Simulation summary

Mg<sub>3</sub>VO<sub>4</sub> (No. 65)
functional: r2SCAN meta-GGA
remark: not the ground state
maximum site-projected spin moment: 2.391 Bohr magnetons

WIr<sub>3</sub> (No. 221)
functional: MACE-MPA-0 (machine-learned potential)
average volume per atom: 14.7 Å3/atom
experiment: WIr3 (P63/mmc): volume 14.35 Å³/atom (diffraction)

Zn<sub>3</sub>Al (No. 139)
functional: DFT-LDA
DOS within ~0.2 eV of E<sub>F</sub>: 0.298 states/eV per atom
⟨v<sub>F</sub>⟩: 14.19 10⁵ m/s

C49 HfSi2 (Cmcm), +1% biaxial strain in the (010) plane
functional: r2SCAN meta-GGA
average volume per atom: 16.4 Å3/atom
experiment: unstrained HfSi2 (Cmcm): volume 16.23 Å³/atom (diffraction)

SrIrZnGa (No. 160)
functional: PET-OMat-S (machine-learned potential)
lowest Γ-point phonon frequency excluding acoustic modes (imaginary reported as negative): 70.87 cm^-1

Co<sub>6</sub>In<sub>2</sub>CN (No. 225)
functional: GGA-PBEsol
DOS within ~0.4 eV of E<sub>F</sub>: 0.866 states/eV per atom
electron spin polarization in an energy window around E<sub>F</sub>: -18.47 %
Hill shear modulus: 105.0 GPa
Young's modulus (Voigt–Reuss–Hill average): 273.1 GPa
highest zone-center phonon frequency of the computed cell: 684.1 cm^-1
maximum site-projected spin moment: 0.717 Bohr magnetons

ordered GaP<sub>0.75</sub>Sb<sub>0.25</sub> (No. 38)
functional: HSE06 hybrid DFT
calculated E<sub>g</sub>: 0.83 eV

Al<sub>2</sub>Ga<sub>2</sub>SbAs<sub>3</sub> (No. 25), under biaxial strain of +1.5% in the (001) plane
functional: HSE06 hybrid DFT
lowest Γ-point phonon frequency excluding acoustic modes (imaginary reported as negative): 61.49 cm^-1

Mg2Zn2SeTe3 (P-4m2)
functional: r2SCAN+rVV10
average volume per atom: 29.1 Å3/atom

IrCo<sub>4</sub> (No. 166)
functional: r2SCAN meta-GGA
average volume per atom: 11.9 Å3/atom

CoSn2 (I4/mcm), +2.4% uniaxial strain along [100]
functional: GGA-PBEsol
lowest Γ-point phonon frequency excluding acoustic modes (imaginary reported as negative): 103.3 cm^-1

PtCu3 (Cmmm)
functional: GGA-PBEsol
average volume per atom: 12.4 Å3/atom